Within SevenNet-0 (machine-learned potential), Cu4In7Sb (R3m) (remark: without LO-TO splitting) is found to have a highest-frequency Γ mode without LO–TO splitting of 137 1/cm.
NbZr<sub>2</sub>HfO<sub>8</sub> (P-4m2) was studied in MACE-MPA-0 (machine-learned potential) (remark: without LO-TO splitting), where its highest-frequency Γ mode without LO–TO splitting equals 646 1/cm.
Measurements on unstrained ZnS (F-43m) find a highest zone-centre phonon of 278 cm⁻¹ (at 16 K, by Raman scattering). Within PBEsol, zinc-blende ZnS (F-43m) (+1% uniaxial strain along [111]) (remark: without LO-TO splitting) is found to have a highest-frequency Γ mode without LO–TO splitting of 279 1/cm.
MgAlCH (P4/mmm) (-1.5% uniaxial strain along [110]) was studied in PBEsol (remark: without LO-TO splitting), where its highest-frequency Γ mode without LO–TO splitting equals 961 1/cm.
When GaAs (P63mc) is measured, the highest zone-centre phonon is 267 cm⁻¹ (nanostructure, Raman scattering at room temperature). wurtzite GaAs (P63mc) (-1.5% biaxial strain in the (0001) plane) was studied in PET-OMAD-S (machine-learned potential) (remark: without LO-TO splitting), where its highest-frequency Γ mode without LO–TO splitting equals 264 1/cm.
Within PBEsol, CuAu-ordered Ga<sub>2</sub>AsSb (P-4m2) (remark: without LO-TO splitting) is found to have a highest-frequency Γ mode without LO–TO splitting of 238 1/cm.
Within PBEsol, LiCoSc2 (Fm-3m) (on the lattice of LiRhSc2) (remark: doubtful: differences from other cells or methods may come from unequal k-meshes, smearings or other settings; without LO-TO splitting) is found to have a highest-frequency Γ mode without LO–TO splitting of 396 1/cm.
ZnCdO<sub>2</sub> (P-4m2) (-0.75% uniaxial strain along [100]) was studied in PET-MAD-S 1.6 (machine-learned potential) (remark: without LO-TO splitting), where its highest-frequency Γ mode without LO–TO splitting equals 507 1/cm.
Within optB86b-vdW, hcp elemental ruthenium (P6<sub>3</sub>/mmc) (remark: without LO-TO splitting) is found to have a highest-frequency Γ mode without LO–TO splitting of 260 1/cm.
NbTaAg<sub>2</sub>O<sub>6</sub> (P4/mmm) (on the lattice of K2TaNbO6) was studied in SevenNet-0 (machine-learned potential) (remark: without LO-TO splitting), where its highest-frequency Γ mode without LO–TO splitting equals 850 1/cm.
Within PET-MAD-S 1.6 (machine-learned potential), Au<sub>2</sub>Ba<sub>2</sub>CS (P-6m2) (remark: without LO-TO splitting) is found to have a highest-frequency Γ mode without LO–TO splitting of 174 1/cm.
Measurements on unstrained CdO (rocksalt, Fm-3m) find a highest zone-centre phonon of 262 cm⁻¹ (infrared measurements). cadmium monoxide (P4/nmm) (on the lattice of SnO) was studied in LDA (remark: without LO-TO splitting), where its highest-frequency Γ mode without LO–TO splitting equals 574 1/cm.
GaSrLiP<sub>2</sub> (I-4m2) was studied in PET-OMat-S (machine-learned potential) (remark: without LO-TO splitting), where its highest-frequency Γ mode without LO–TO splitting equals 435 1/cm.
Within PET-OMat-S (machine-learned potential), In5GaP6 (Pm) (remark: without LO-TO splitting) is found to have a highest-frequency Γ mode without LO–TO splitting of 331 1/cm.
Within PET-OMat-S (machine-learned potential), Mn<sub>2</sub>OS (P-4m2) (remark: without LO-TO splitting) is found to have a highest-frequency Γ mode without LO–TO splitting of 366 1/cm.
Si5C3Ge2 (P3m1) was studied in SevenNet-l3i5 (machine-learned potential) (remark: without LO-TO splitting), where its highest-frequency Γ mode without LO–TO splitting equals 819 1/cm.
Ba2ZrTiO6 (Amm2) (+2% biaxial strain in the (100) plane, other dimensions held) was studied in PBE (remark: without LO-TO splitting), where its highest-frequency Γ mode without LO–TO splitting equals 670 1/cm.
Within GFN1-xTB (tight binding), GeSi7 (P-4m2) (-3% biaxial strain in the (001) plane, other dimensions held) (remark: without LO-TO splitting) is found to have a highest-frequency Γ mode without LO–TO splitting of 487 1/cm.
Within PET-OMat-S (machine-learned potential), InAl (P4/mmm) (+4.5% uniaxial strain along [001]) (remark: doubtful: it relaxed to a cell whose proportions differ from the given one's by over 8%; without LO-TO splitting) is found to have a highest-frequency Γ mode without LO–TO splitting of 164 1/cm.
Cd<sub>2</sub>SeTe (P3m1) (+0.8% biaxial strain in the (0001) plane) was studied in PBEsol (remark: without LO-TO splitting), where its highest-frequency Γ mode without LO–TO splitting equals 175 1/cm.
Within r2SCAN, SnAuCdLi (F-43m) (remark: without LO-TO splitting) is found to have a highest-frequency Γ mode without LO–TO splitting of 251 1/cm.
Measurements on YTaO4 (M fergusonite (monoclinic)) find a highest zone-centre phonon of 825 cm⁻¹ (Raman-active modes only, Raman spectroscopy). Within PBEsol, yttrium orthotantalate (P-4m2) (remark: without LO-TO splitting) is found to have a highest-frequency Γ mode without LO–TO splitting of 664 1/cm.
Hf4VC5 (R-3m) was studied in PET-OMAD-S (machine-learned potential) (remark: without LO-TO splitting), where its highest-frequency Γ mode without LO–TO splitting equals 690 1/cm.
ZrHfSe<sub>4</sub> (C2/m) (+6.75% shear strain between [010] and [001]) was studied in PET-OMat-S+D3(BJ) (machine-learned potential) (remark: without LO-TO splitting), where its highest-frequency Γ mode without LO–TO splitting equals 245 1/cm.